A 2D sheet of Ga2TeSe [R3m] (3-layer) was studied in PBE+D3(BJ), where its cleavage energy equals 0.34 J/m².

Within GGA-PBEsol, the (11-20) surface of ZrWC2 [P-6m2] (6.1 Å film) is found to have a work function of 3.51 eV.

Si incorporated on the Al sublattice (Si_Al) (4-fold site) in Al2In2Ba [Imm2] (doped with 10% silicon) was studied in GGA-PBE, where its density of states within about 0.4 eV of the Fermi level equals 0.325 states/eV per atom.

A neutral Co vacancy (V_Co) in Heusler Co2MnGe (cell size N_atoms = 32) was studied in GGA-PBE, where its mean outward shift of the defect site's first shell of neighbours equals -0.091 Å and its largest shift of a host atom equals 0.111 Å.

SnSSe (110) [I4_1md] (7.9-Å-thick slab) was studied in HSE, where its ionization potential equals 6.34 eV.

Within MACE-MPA-0 (machine-learned potential), Bi substituting for Sn in WSnSe4 [P-6m2] (1 in 4) (remark: doubtful: it includes the strain energy of another functional's geometry) is found to have a substitution energy of 0.81 eV.

Within r²SCAN, PtPdSi [I-4m2] is found to have a lattice constant a of 4.046 Å, a lattice constant c of 5.636 Å, a density of 11.86 g/cm³, a mean distance to the nearest neighbour of 2.465 Å and a shortest distance between two atoms of 2.465 Å.

ZnMgF4 (100) [P-42_1m] (7.1-Å-thick slab) was studied in HSE06@PBE, where its ionization potential equals 10.84 eV.

Co incorporated on the Ni sublattice (Co_Ni) in Ni3Sc [Pm-3m] (doped with 8.33% cobalt) was studied in GGA-PBEsol, where its density of states within about 0.4 eV of the Fermi level equals 0.959 states/eV per atom, its spin polarisation near the Fermi level equals -34.76 %, its net spin moment of the cell equals 2.959 μB and its largest spin moment on one atom equals 1.164 μB.

Within AM05, Nb3W [Fm-3m] is found to have a bulk modulus of 215 GPa.

Within r²SCAN+rVV10, MgCd2Pb3O6 [Imm2] is found to have a mean electron effective mass of 0.39 electron masses.

B3Al2As5 (100) [C2] (4.1-Å-thick slab) was studied in GGA-PBE, where its ionization potential equals 4.53 eV.

Within PET-MAD-S 1.6 (machine-learned potential), Hf5C2N3 [I4/mmm] is found to have a formation energy of -1.65 eV per atom.

NbCr2 [P63/mmc] was studied in r²SCAN, where its volume equals 13.8 Å³ per atom. Measurements on NbCr2 (Fd-3m) find a volume of 14.13 Å³/atom (diffraction).

Within GGA-PBE, RbNaO6 [I222] is found to have a mean distance from Rb to its 8 nearest neighbours of 3.047 Å.

ScPO4 [I-4] was studied in GGA-PBE, where its volume equals 22.2 Å³ per atom. Experimentally, ScPO4 (I41/amd) has a volume of 10.50 Å³/atom (diffraction).

Ti4HfN5 (001) [I4/m] (6.5-Å-thick slab) was studied in PET-OMat-S (machine-learned potential), where its surface energy equals 1.09 J/m².

Within PET-OMat-S (machine-learned potential), Sn8AuNi [C222] is found to have a volume of 25.0 Å³ per atom.

Within LDA, AgCoAs2 [P-3m1] is found to have a density of states within about 0.2 eV of the Fermi level of 0.698 states/eV per atom and a mean Fermi velocity of 3.855 10⁵ m/s.

GeSiO4 (100) [Pmn2_1] (7.0-Å-thick slab) was studied in HSE06@PBE, where its ionization potential equals 8.35 eV.

ThCr2Si2-type Pd2BaAs2 (100) [I4/mmm] (6.7-Å-thick slab) was studied in GGA-PBEsol, where its work function equals 3.75 eV.

Within GGA-PBE, Ca4SeS3O12 [Pm] is found to have a mean distance from Se to its 3 nearest neighbours of 1.733 Å and a mean distance from S to its 3 nearest neighbours of 1.556 Å.

O incorporated on the N sublattice (O_N) in MoZrN2 [P-6m2] (1/18 substitution) was studied in GGA-PBEsol, where its density of states within about 0.4 eV of the Fermi level equals 0.529 states/eV per atom.

YLaS3 [P3m1] was studied in GGA-PBEsol, where its formation energy equals -2.10 eV per atom.

A neutral O interstitial in δ′-Ti2N [I41/amd] (30-atom cell) was studied in GGA-PBEsol, where its density of states within about 0.4 eV of the Fermi level equals 0.476 states/eV per atom.

A 2D sheet of C [R-3m] (1 layer thick) was studied in GGA-PBE, where its work function equals 4.28 eV. Experimentally, C (graphene, P63/mmc) has a work function of 4.6 eV (monolayer).

Cu2InSb [P-6m2] was studied in r²SCAN+rVV10, where its formation energy equals -0.05 eV per atom.

Be2HgCdS4 (11-20) [P3m1] (9.3-Å-thick slab) was studied in PBE+D3(BJ), where its ionization potential equals 5.41 eV.

N incorporated on the O sublattice (N_O) (site 3 of 5) in Sc2GeSiO7 [Cm] (doped with 7.14% nitrogen) was studied in LDA, where its net spin moment of the cell equals 1 μB and its largest spin moment on one atom equals 0.671 μB.

S incorporated on the N sublattice (S_N) in Ti2CN [Pmmn] (1/8 substitution) was studied in GGA-PBE (remark: doubtful: it includes the strain energy of another functional's geometry), where its substitution energy equals 2.28 eV.

Au2AgNaF8 [I422] was studied in LDA (remark: doubtful: it includes the strain energy of another functional's geometry), where its formation energy equals -1.55 eV per atom.

BaSrTi2O6 [Fm-3m] was studied in LDA, where its volume equals 11.9 Å³ per atom.